Experiment gives IO2 (P21/c) a density of 4.97 g/cm³.
Task: estimate the r²SCAN+rVV10 result for IO2 in P2_1/c, no. 14.
Answer: ρ 5.22 g/cm³, decomposition energy ΔEd (compound minus competing phases) 52 meV/atom and cohesive energy of the solid 2.60 eV/atom

Task: estimate the r²SCAN result for USc2P in P2_1/c, no. 14.
Answer: magnetization M 0.0 μ_B/atom

Q: What does r²SCAN+rVV10 give for RhOCl2 in P4_2/mcm, no. 132?
A: The magnetization M is 0.0 μ_B/atom.

Q: What does an optimally tuned hybrid (PBE-based, with a spin-orbit correction) give for LaSeBr in P2_1/c, no. 14?
A: The theoretical optimally tuned hybrid-functional separation between the lowest direct gap and the fundamental gap is 0.03 eV.

Q: What does r²SCAN give for LiTi2Mn2Al in C2/m, no. 12?
A: The ρ is 4.28 g/cm³, the cohesive energy of the solid is 3.55 eV/atom and the DOS at the Fermi level is 0.717 per eV per atom.

Experimentally, CrCl2 (distorted rutile, Pnnm) has an ordered moment of 3.86 μB (for Cr).
Task: estimate the r²SCAN+rVV10 result for CrCl2 in P2_1/c, no. 14.
Answer: site magnetic moment (max.) 3.40 μ_B, saturation magnetisation μ_0M_s 0.00 T and energy advantage of parallel spin alignment over the best alternative arrangement -29 meV per magnetic atom

Q: What does PBEsol+DMFT at 600 K with a fixed double counting, paramagnetic give for Heusler Co2TiSn (double counting: fixed, kelvin: 600)?
A: The DMFT bandgap Eg in the PM phase is 0.0 eV, the DFT+DMFT mass enhancement factor is 2.1, the DMFT Sommerfeld coefficient per mole of formula units is 26.1 mJ/(mol K²), the largest PM-state long-lived site magnetic moment along one axis calculated with DMFT is 0.6 μ_B and the largest equal-time local moment along one axis in DMFT is 1.59 μ_B.

Task: estimate the r²SCAN+U result for Ra2BiCoO6 in Cm, no. 8 (remark: the magnetic order is undecided).
Answer: site magnetic moment (max.) 2.84 μ_B, saturation magnetisation μ_0M_s 0.00 T, spin polarization ratio at the Fermi energy (absolute value) 0.0 % and energy advantage of parallel spin alignment over the best alternative arrangement -15 meV per magnetic atom

Q: What does diffusion Monte Carlo on cohesion (with LDA's fixed nodes) give for Cs2ZrF6 in P-3m1, no. 164?
A: The diffusion Monte Carlo cohesive energy is 5.18 eV/atom.

Task: estimate the r²SCAN+U result for TbMnWO6 in P21/c (remark: 4f levels left out).
Answer: theoretical minimum direct band gap 1.54 eV

Task: estimate the GGA-PBE result for Cs2ReI6 in Fm-3m.
Answer: theoretical energy gap 1.0 eV

Q: What does r²SCAN give for B3AsO6 in Pnn2?
A: The ρ is 2.91 g/cm³, the decomposition energy ΔEd (compound minus competing phases) is 122 meV/atom and the cohesive energy of the solid is 5.95 eV/atom.

In experiments on Mn2O3 (Pbca), the ordered moment is 3.3 μB (for Mn, 2 K, neutron powder diffraction).
Q: What does r²SCAN+U give for Mn2O3 in Iba2, no. 45?
A: The site magnetic moment (max.) is 3.27 μ_B, the saturation magnetisation μ_0M_s is 0.00 T and the energy advantage of parallel spin alignment over the best alternative arrangement is -28 meV per magnetic atom.

Q: What does r²SCAN+U+rVV10 give for KFeF4 in Pnma, no. 62?
A: The formation energy per atom is -2.8 eV/atom.

Q: What does r²SCAN give for V5Ga3 in I4/mcm, no. 140?
A: The magnetization M is 0.0 μ_B/atom.

Q: What does r²SCAN give for CsPb3O6 in C2/m?
A: The formation energy per atom is -1.1 eV/atom.